Computed values

Within DFT (PBEsol), Nb3In (space group Pm-3n) is found to have a volume of 18.2 Å³/atom. In experiments on Nb3In (Pm-3n), the volume is 18.64 Å³/atom (diffraction).

Mg3S2Se (space group Cc) was studied in hybrid DFT (HSE06), where its volume equals 23.9 Å³/atom.

monoclinic MgCu2SiSe3Te (space group Cm, no. 8) was studied in PET-OMat-S (machine-learned potential), where its volume equals 23.8 Å³/atom.

β-cristobalite SiO2 (space group I-42d, no. 122) was studied in rigid-ion Morse (force field) (remark: doubtful), where its volume equals 17.0 Å³/atom. Measurements on SiO2 (P3221) find a volume of 12.56 Å³/atom (298 K, diffraction).

rhombohedral SbP (space group R3m, no. 160) was studied in PBEsol+D3(BJ), where its volume equals 21.2 Å³/atom.

Within r2SCAN+SOC, orthorhombic TaNbVW9 (space group Imm2, no. 44) is found to have a volume of 16.0 Å³/atom.

α-cristobalite GeO2 (space group P4_12_12, no. 92) was studied in DFT (r2SCAN), where its volume equals 14.7 Å³/atom. Experimentally, GeO2 (P42/mnm) has a volume of 9.22 Å³/atom (diffraction).

cubic Be3HgS4 (space group P-43m, no. 215) was studied in hybrid DFT (HSE06), where its volume equals 16.9 Å³/atom.

Within MACE-MPA-0 (machine-learned potential), monoclinic Au3Ag2Zn2 (space group C2/m, no. 12) is found to have a volume of 17.1 Å³/atom.

Within DFT (PBEsol), rhombohedral In2MnMoO6 (space group R3, no. 146) is found to have a volume of 11.9 Å³/atom.

monoclinic NiAu2Sn4 (space group C2/m, no. 12) was studied in DFT (PBEsol), where its volume equals 21.4 Å³/atom.

Within DFT (PBEsol), trigonal Pb2SnSTe2 (space group P-3m1, no. 164) is found to have a volume of 29.9 Å³/atom.